{"compound": "Sr8Nb8O24N", "space_group": "Pmmm", "system": "no spin", "method": "r²SCAN", "ΔHf [eV per atom]": -3.0}
{"compound": "CaHo2O4", "space_group": "Fd-3m, cubic", "method": "HSE", "ΔHf [eV per atom]": -3.5}
{"compound": "Cu2ZnSiTe2Se2", "space_group": "P1, triclinic", "method": "HSE06+D3", "ΔHf [eV per atom]": -0.4}
{"compound": "Bi2In2Te5", "space_group": "P-3m1, trigonal", "method": "rev-vdW-DF2", "ΔHf [eV per atom]": -0.2}
{"compound": "Hf6MnRu5", "space_group": "Immm", "method": "r²SCAN", "ΔHf [eV per atom]": -0.7}
{"compound": "KNbWO6", "space_group": "Ima2, orthorhombic", "method": "r²SCAN", "ΔHf [eV per atom]": -2.6}
{"compound": "Ca2MoO4", "space_group": "Pbca", "method": "r2SCAN+U", "ΔHf [eV per atom]": -2.8}
{"compound": "LaYPd4", "space_group": "F-43m, cubic", "method": "r²SCAN", "ΔHf [eV per atom]": -0.8}
{"compound": "Ca16Ge15O48N", "space_group": "P-1, triclinic", "method": "r2SCANh", "ΔHf [eV per atom]": -2.3}
{"compound": "Sr3InCrO6", "space_group": "R-3c", "method": "r²SCAN", "ΔHf [eV per atom]": -2.7}
{"compound": "Fe8Ni", "space_group": "C2/m, monoclinic", "method": "r²SCAN", "ΔHf [eV per atom]": 0.0}
{"compound": "Ca7CuZn24O32", "space_group": "P1, triclinic", "method": "B3LYP", "ΔHf [eV per atom]": -1.9}
{"compound": "Pd4Cu5Al", "space_group": "P-1", "method": "r²SCAN", "ΔHf [eV per atom]": -0.3}
{"compound": "LaCu3Ga4O12", "space_group": "Im-3", "method": "r²SCAN", "ΔHf [eV per atom]": -1.8}
{"compound": "AgAlCr4Te8", "space_group": "F-43m, cubic", "method": "r²SCAN", "ΔHf [eV per atom]": -0.5}
{"compound": "Na2MgGeO4", "space_group": "I-4, tetragonal", "method": "r²SCAN", "ΔHf [eV per atom]": -2.2}
{"compound": "Al8SbAs7", "space_group": "F-43m", "method": "r²SCAN", "ΔHf [eV per atom]": -0.6}
{"compound": "LiSn3Se4", "space_group": "I4/mmm, tetragonal", "method": "r2SCAN+rVV10", "ΔHf [eV per atom]": -0.6}
{"compound": "Ta8Sn", "space_group": "Immm, orthorhombic", "method": "r²SCAN", "ΔHf [eV per atom]": 0.0}
{"compound": "PbCu2CdSeS3", "space_group": "Cm, monoclinic", "method": "r²SCAN", "ΔHf [eV per atom]": -0.4}
{"compound": "B2 TiCo", "measured": "formation enthalpy -82.6 kJ/mol (298 K, direct synthesis calorimetry)", "method": "r²SCAN", "ΔHf [eV per atom]": -0.4}
{"compound": "Ca3PbSe4", "space_group": "Pmmm, orthorhombic", "method": "r2SCAN+rVV10", "ΔHf [eV per atom]": -1.9}
{"compound": "BiP5", "space_group": "P-1", "method": "r2SCAN+rVV10", "ΔHf [eV per atom]": 0.0}
{"compound": "LaPdZn11", "space_group": "C2/m", "method": "r²SCAN", "ΔHf [eV per atom]": -0.3}
{"compound": "Pd8AgAu2", "space_group": "C2/m, monoclinic", "method": "r²SCAN", "ΔHf [eV per atom]": 0.0}
{"compound": "TiMnGa2", "space_group": "P4/mmm, tetragonal", "method": "r²SCAN", "ΔHf [eV per atom]": -0.4}
{"compound": "CaSn2O4", "space_group": "Imma, orthorhombic", "method": "r²SCAN", "ΔHf [eV per atom]": -2.1}
{"compound": "Sm2GaTe", "space_group": "R-3m, rhombohedral", "method": "r²SCAN", "ΔHf [eV per atom]": -1.1}
{"compound": "ZrCl3", "space_group": "C2/m, monoclinic", "measured": "ZrCl3 (phase not stated): formation enthalpy -179 kcal/mol (single crystal, 298.15 K)", "method": "r2SCAN+rVV10", "ΔHf [eV per atom]": -2.1}
{"compound": "chalcopyrite LiGaTe2", "method": "r2SCAN+rVV10", "ΔHf [eV per atom]": -0.7}
{"compound": "Dy5Tl4", "space_group": "P6_3/mcm, hexagonal", "method": "r²SCAN", "ΔHf [eV per atom]": -0.5}
{"compound": "Ba3B6O11F2", "space_group": "P21", "method": "r2SCAN+rVV10", "ΔHf [eV per atom]": -3.1}